Computed values

Within PET-MAD-S 1.6 (machine-learned potential), CuNiPd2Sn4 [C2/m] (+2.4% uniaxial strain along [001]) is found to have an average volume per atom of 19.0 A^3/atom.

Within OFR2, Al5Co2Ru3 [R-3m] (at 12 GPa) is found to have an average volume per atom of 11.8 A^3/atom.

Within r2SCAN+rVV10, Pb2GeI6 [R-3m] is found to have an average volume per atom of 39.9 A^3/atom.

IrY3 [Cmcm] (at 2 GPa) was studied in DFT-PBEsol, where its average volume per atom equals 25.1 A^3/atom.

BCSi2Ti6 [C2/m] (+1% biaxial strain in the (001) plane) was studied in DFT-PBEsol, where its average volume per atom equals 13.8 A^3/atom.

Within DFT-PBEsol, CoGa5LaNi [C2/m] is found to have an average volume per atom of 16.5 A^3/atom.

Within PET-OMat-S (machine-learned potential), FeMnNiPt3 [P4mm] (at 2 GPa) (remark: not the ground state) is found to have an average volume per atom of 13.1 A^3/atom.

Within DFT-r2SCAN, ordered Cd0.2Hg0.4Zn0.4S [R3m] is found to have an average volume per atom of 23.2 A^3/atom.

Within MACE-MPA-0 (machine-learned potential), Sr3Mn2FeO9 [P3m1] is found to have an average volume per atom of 11.9 A^3/atom.

Within SevenNet-l3i5 (machine-learned potential), Y4S3O4 [Amm2] is found to have an average volume per atom of 17.3 A^3/atom.

Within r2SCAN+D3(BJ), BiScSeTe2 [R-3m] is found to have an average volume per atom of 30.3 A^3/atom.

Within r2SCAN+D3(BJ), C23H25NO4 [P-1] (at 2 GPa) is found to have an average volume per atom of 8.2 A^3/atom. As measured, C23H25NO4 (P-1) at ambient pressure has a volume of 9.66 Å³/atom (173 K, diffraction).

AgAs2Na5S8 [Pm] (+1.5% uniaxial strain along [010]) was studied in DFT-PBEsol, where its average volume per atom equals 25.5 A^3/atom.

Within rev-vdW-DF2, PtSe4W [C2/m] is found to have an average volume per atom of 21.5 A^3/atom.

Within r2SCAN+D3(BJ)-ATM, C2N2O6S2 [C2/c] (at 1.5 GPa) is found to have an average volume per atom of 11.9 A^3/atom.

AlB2N2P [Imm2] was studied in DFT-HSE06, where its average volume per atom equals 8.9 A^3/atom.

Within DFT-r2SCAN, Sc2FeIn4Sn2 [I4/mmm] is found to have an average volume per atom of 22.3 A^3/atom.

Within DFT-r2SCAN, ordered Nb2In0.5Ga0.5C [P-6m2] (-2.4% biaxial strain in the (0001) plane) is found to have an average volume per atom of 14.7 A^3/atom.

cubic perovskite CaH3Rb (+1.6% biaxial strain in the (001) plane) was studied in DFT-PBEsol, where its average volume per atom equals 18.4 A^3/atom. In the lab, unstrained CaH3Rb (Pm-3m) shows a volume of 18.80 Å³/atom (diffraction).

ordered TiIn0.5Al0.5 [P4/mmm] (+0.8% biaxial strain in the (100) plane) was studied in DFT (LDA), where its average volume per atom equals 16.7 A^3/atom.

C2NSi3W6 [P2] was studied in DFT-HSE06, where its average volume per atom equals 12.9 A^3/atom.

Within EAM (force field), Pt4PdNi5 [P4/mmm] is found to have an average volume per atom of 12.7 A^3/atom.

PbPd6Sb [C2/m] (C2/m order) was studied in DFT-PBEsol, where its average volume per atom equals 16.2 A^3/atom.

Within rVV10, C4H9Cl2F3O3PSSb [P21/c] is found to have an average volume per atom of 13.3 A^3/atom. When it is measured, the volume is 13.84 Å³/atom (193 K, diffraction).

AgY2 [P-62m] (at 4 GPa) was studied in PET-OMAD-S (machine-learned potential), where its average volume per atom equals 24.7 A^3/atom.

Within DFT-PBEsol, GaNb2Sn3 [Fdd2] is found to have an average volume per atom of 21.2 A^3/atom.

Within HISS, Hf2O [P42/mnm] is found to have an average volume per atom of 15.4 A^3/atom.

Within DFT-PBEsol, MnO6SrW [P312] is found to have an average volume per atom of 13.2 A^3/atom.

Within DFT-PBEsol, GeO5PbTi [C2/c] (at 4 GPa) is found to have an average volume per atom of 12.5 A^3/atom.

Within SevenNet-l3i5 (machine-learned potential), BiCo3CuIn [P3m1] is found to have an average volume per atom of 14.9 A^3/atom.

Within DFT-r2SCAN, Pt2Si3 [P63/mmc] (at 8 GPa) is found to have an average volume per atom of 15.3 A^3/atom.

Co7Ni [P-6m2] was studied in MACE-MPA-0 (machine-learned potential), where its average volume per atom equals 10.9 A^3/atom.